Simulation summary

When monoclinic Ga7AlAs8 (gallium aluminum arsenide) in #8 ((100) biaxial strain, ε = +1%) is calculated with GGA-PBE (remark: doubtful: the gap is so narrow that the bands may be inverted), the hole effective mass (harmonic mean over directions) is 0.045 mₑ.
When monoclinic GeO4Zr in #7 is calculated with r²SCAN (remark: doubtful), the hole effective mass (harmonic mean over directions) is 3.443 mₑ.
When monoclinic AlB4N3Sb2 in #8 is calculated with r2SCAN+D3(BJ), the density is 3.948 g/cm3, the mean nearest-neighbour distance is 1.643 angstrom, the a-axis lattice constant is 8.361 angstrom, the unit-cell parameter b is 7.193 angstrom, the lattice constant c is 5.234 angstrom and the ∠(a, c) of the conventional cell is 108.1 degrees.
We ran MACE-MPA-0 (machine-learned potential) on rhombohedral ScLa2InO6 (scandium lanthanum indium oxide) in #146 and found that its cell volume per atom is 14.3 A^3/atom.
We ran PBE+D3 on defect chalcopyrite cadmium gallium telluride and found that its cell volume per atom is 32.5 A^3/atom. Experimentally, it has a volume of 31.32 Å³/atom (diffraction).
We ran GGA-PBE on rhombohedral Li2IrReO6 (lithium iridium rhenium oxide) in #148 and found that its formation energy is -1.50 eV atom⁻¹.
We ran GGA-PBEsol on cubic yttrium orthoferrite in #221 and found that its formation energy is -2.32 eV atom⁻¹.
When westerveldite (iron arsenide) ((001) biaxial strain, ε = +3%) is calculated with GGA-PBEsol, the longest Fe bond length in the first coordination shell is 2.449 angstrom and the (001) out-of-plane strain is -2.275 %.
When orthorhombic Nb3CrN4 (niobium chromium nitride) in #44 (pressurized to 12 GPa) is calculated with GGA-PBEsol, the a-axis lattice constant is 2.854 angstrom, the unit-cell parameter b is 11.05 angstrom, the lattice constant c is 4.914 angstrom, the density is 8.286 g/cm3, the mean nearest-neighbour distance is 2.113 angstrom and the minimum first-shell distance around Nb is 2.120 angstrom.
We ran LDA on moncheite (platinum ditelluride) and found that its density of electronic states g(E) within roughly 0.2 eV on either side of the Fermi level is 0.440 states/eV per atom.
When orthorhombic CrCoCl4 (chromium cobalt chloride) in #65 (pressurized to 2 GPa) is calculated with GGA-PBEsol, the a-axis lattice constant is 7.708 angstrom, the unit-cell parameter b is 7.873 angstrom, the lattice constant c is 3.547 angstrom, the density is 3.899 g/cm3, the mean nearest-neighbour distance is 2.335 angstrom and the Cl-site bond length averaged over the 3 nearest neighbours is 2.353 angstrom.
We ran r²SCAN on hexagonal ZrTaNb2N4 (zirconium tantalum niobium nitride) in #187 (+1.5% axial strain in the [0001] direction) and found that its cell volume per atom is 11.1 A^3/atom.
When Y2SiGeO7 in Cm (-3% uniaxial strain along [010], other dimensions held) is calculated with r²SCAN, the energy relative to the unstrained structure is 7.500 meV atom⁻¹ and the applied uniaxial stress (σ > 0 for tension) is -5.441 GPa.
When hexagonal WMoS4 (tungsten molybdenum sulfide) in #187 (+1.5% axial strain in the [0001] direction) is calculated with rev-vdW-DF2, the energy relative to the unstrained structure is 0.374 meV atom⁻¹ and the applied uniaxial stress (σ > 0 for tension) is 0.673 GPa.
When 3R-LiTiS2 in R-3m is calculated with GGA-PBEsol, the formation energy is -1.49 eV atom⁻¹.
When tetragonal CSi9 in #82 is calculated with PET-OMat-S (machine-learned potential), the formation energy is 0.06 eV atom⁻¹.
When hexagonal SSeSn in #186 ((0001) biaxial strain, ε = +1.6%) is calculated with B3PW91, the calculated VBM–CBM gap is 1.49 eV. In experiments on SSeSn (alloy, P-3m1), the band gap is 1.59 eV (nanostructure, diffuse reflectance).
When hexagonal Lu5Co19B6 (lutetium cobalt boride) in #191 is calculated with GGA-PBE, the cell volume per atom is 11.7 A^3/atom.
We ran GGA-PBEsol on WMo3Ir2Pt2 in Pmm2 (+2.4% uniaxial strain along [010]) and found that its cell volume per atom is 14.9 A^3/atom.
When tetragonal Cd2S2SeZn in #119 is calculated with LDA (remark: without LO-TO splitting), the highest-frequency Γ mode without LO–TO splitting is 310 1/cm.
When BaFe2P2Br2 in C2/m is calculated with r²SCAN, the net magnetization is 0.58 μB/atom.
When monoclinic YNbNiZn intermetallic in #6 is calculated with revPBE, the density of electronic states g(E) within roughly 0.2 eV on either side of the Fermi level is 1.024 states/eV per atom and the ⟨v_F⟩ is 1.905 10⁵ m/s.
When antiperovskite Li3OBr in Pm-3m is calculated with LDA, the min. optical phonon freq. at Γ (imag. as negative) is 171.1 1/cm.
When Al2SiO5 in Cmcm is calculated with MACE-MPA-0 (machine-learned potential), the ΔE (vs. P-1 phase) is 84.51 meV atom⁻¹.
We ran PBE+U on Eu2Ag2Ge3 in Cmcm and found that its a-axis lattice constant is 4.596 angstrom, its unit-cell parameter b is 19.50 angstrom and its lattice constant c is 7.251 angstrom.
When hexagonal ZrWN2 (zirconium tungsten nitride) in #187 is calculated with WC, the formation energy is -1.12 eV atom⁻¹.
When orthorhombic ZrMoNi6 intermetallic in #25 is calculated with SevenNet-l3i5 (machine-learned potential), the cell volume per atom is 12.5 A^3/atom.
When tetragonal Ba2RuNbO6 (barium ruthenium niobium oxide) in #123 ((110) biaxial strain, ε = +0.8%) is calculated with GGA-PBE, the (110) out-of-plane strain is -0.543 %.
We ran rev-vdW-DF2 on trigonal SeTe3W2 in #156 and found that its cell volume per atom is 24.2 A^3/atom.
We ran GFN1-xTB (tight binding) on cubic Ga4N3P in #215 (remark: without LO-TO splitting) and found that its highest-frequency Γ mode without LO–TO splitting is 409 1/cm.
When cubic rhodium in #225 is calculated with GGA-PBE, the B_0 is 259 GPa. In experiments on it, the bulk modulus is 270.5 GPa (fcc).
We ran r²SCAN on orthorhombic HfTa2Si6 (hafnium tantalum silicide) in #21 and found that its formation energy is -0.46 eV atom⁻¹.